Computed values

compound	symmetry	functional	remark	mean atomic volume [Å3/atom]	experimental value
AuCrSe2	R3m, no. 160	HSE06	-	21.0	-
ZnHgSnGeP4	I-4, no. 82	PET-OMat-S (machine-learned potential)	-	23.2	-
Ba2Cd2Cu4ZnHg	C222	PET-MAD-S 1.6 (machine-learned potential)	-	22.2	-
TiIrRuSn	I-4m2, no. 119	LDA	-	15.2	-
LaY3O4Br2I2	I4mm, no. 107	rVV10	-	23.0	-
1T-niobium(IV) telluride	-	rVV10	-	28.0	NbTe2 (C2/m): volume = 26.20 Å³/atom (diffraction)
MnCr2Se4	P-1, no. 2	PET-OMat-S (machine-learned potential)	doubtful	20.4	-
Ru7Al	Fmm2, no. 42	GFN1-xTB (tight binding)	-	13.5	-